Crystal  Space group  System  Theory  Cell volume per atom [Å3/atom]  expt.
Zr2TiSn  P4/mmm  -  HISS  21  -
Li2SnF6  P-31m  -  optB86b-vdW  11  -
RuNiAgAl2  I4mm  (001)-plane biaxial strain: +1.5%  PET-OMat-S (machine-learned potential)  14  -
BaAu2SnTe4  I222  -  WC  33  -
Bi4As2Se3  P-3m1  uniaxial [1-100] strain of -2%  rVV10  29  -
MoPt2  Immm  uniaxial [010] strain of -2%  r²SCAN+SOC  15  unstrained MoPt2 (Immm): volume = 14.77 Å³/atom (diffraction)
Ti6Nb2VZn3  Cmmm  (001)-plane biaxial strain: +2.4%  HSE06  16  -
V2Ru3Zn  P4/mmm  -  HSE12  13  -
MoWN2  P-6m2  -  PET-OMAD-S (machine-learned potential)  11  -
LaYCu2O4  P-3m1  -  PBEsol  16  -
zinc aluminum selenide  I-42m  -  MACE-MPA-0 (machine-learned potential)  25  ZnAl2Se4 (I-4): volume = 23.58 Å³/atom (diffraction)
Nb7Au  P4/mmm  -  MACE-MPA-0 (machine-learned potential)  18  -
CaYRh2  P4/mmm  -  OFR2  20  -
LiCuAl2Se4  I-42m  -  sX-LDA  21  -
CsScCdF6  P312  -  LDA  19  -
Cu2HgIn2S5  Cm  -  HSE06  22  -
ZrTiTa4Mo6  C2/m  -  r²SCAN+SOC  17  -
palladium diphosphide  C2/c  -  HSE06  17  -
TiNbCAs  P-6m2  -  PBEsol  13  -
BiSbGeO5  Cm  uniaxial [001] strain of +2.4%  r²SCAN+SOC  15  -
Cu6SnWSe4S4  Imm2  -  vdW-DF3-opt1  21  -
TiB2  I41/amd  -  vdW-DF3-opt2  8  TiB2 (P6/mmm): volume = 8.55 Å³/atom (diffraction)
BeGeN2  I-42d  -  TPSS  9  -
MgZn2O3  I4/mmm  -1.6% biaxial strain in the (001) plane  r2SCAN  9  -
RhAgCu4  P4/mmm  -  PET-OMAD-S (machine-learned potential)  13  -
SrReF6  R-3  -  r2SCAN  21  -
Sn3Pb5O12  P1  -  MACE-MPA-0 (machine-learned potential)  16  -
Pb2SnSSe2  P-3m1  (10-10)-plane biaxial strain: -2%  r2SCAN  27  -
Ge3S5Se  R3  -  rVV10  21  -
BaSr2CaO4  Cmmm  (001)-plane biaxial strain: -1.6%  r2SCAN  17  -
Rh5Cu  P4/mmm  at 4 GPa  r2SCAN  13  -
Ti2RuZn  P4/mmm  -  HSEsol  14  -